GFN1-xTB (tight binding) gives hexagonal BP (space group P63/mmc) (at a pressure of 3 GPa) a mean atomic volume of 14.4 A^3/atom. In experiments on BP (F-43m) at ambient pressure, the volume is 11.68 Å³/atom (diffraction).

PBE gives tetragonal HfAu2 (space group I4/mmm) (at a pressure of 8 GPa) an average DOS within approximately ±0.2 eV of the Fermi level of 0.452 states/eV per atom and a mean Fermi speed of 3.008 10⁵ m/s.

PBE predicts that orthorhombic K5Sr2P3 (space group Fmmm) has an electron effective mass m* of 0.18 m₀.

PBE+U predicts that orthorhombic Cs2EuAs5 (space group Cmc21) has an a of 8.300 Å, a lattice parameter b of 10.71 Å and a c lattice constant of 12.26 Å.

PBEsol predicts that a 2D form of FeS (uniaxial strain εyy = +0.75%, y in-plane and ⊥ shortest lattice vector) has a mean distance to the closest neighbouring atom of 2.154 Å, a distance between the outermost atomic planes of 2.438 Å, a shortest S–X distance (X in the first shell) of 2.154 Å, a largest S–ligand distance in the first coordination shell of 2.160 Å and an in-plane lateral strain of -0.523 %.

MACE-MPA-0 (machine-learned potential) predicts that orthorhombic Ti2VMn2Zn3 (space group Amm2) has a minimum optical phonon frequency ω_min at the Γ point (imaginary modes negative) of 68.32 1/cm.

PET-OMat-S+D3(BJ) (machine-learned potential) gives orthorhombic ordered Hg0.5Zn0.5S0.5Te0.5 (space group Pmm2) ((001) plane strained biaxially by +1.6%) a minimum optical phonon frequency ω_min at the Γ point (imaginary modes negative) of 30.09 1/cm.

revPBE predicts that NaCl-type WN has an average DOS within approximately ±0.2 eV of the Fermi level of 0.612 states/eV per atom.